First-principles data

Calculations on Li2MnO3 [Immm] with r2SCAN+U yield a calculated least direct gap of 1.61 eV. As measured, Li2MnO3 (C2/m) has a band gap of 2.17 eV (powder, diffuse reflectance).

With HSE06, we obtain for CsBiMo₂O₈ [P3̄m1] a calculated least direct gap of 4.76 eV.